Calculated properties

Ru2ZrN (Cmmm); r²SCAN; volume 14.0 Å³/atom
TiAl3-type TaNi₃; SevenNet-l3i5 (machine-learned potential); volume 12.4 Å³/atom; vs measured: volume 12.26 Å³/atom (diffraction)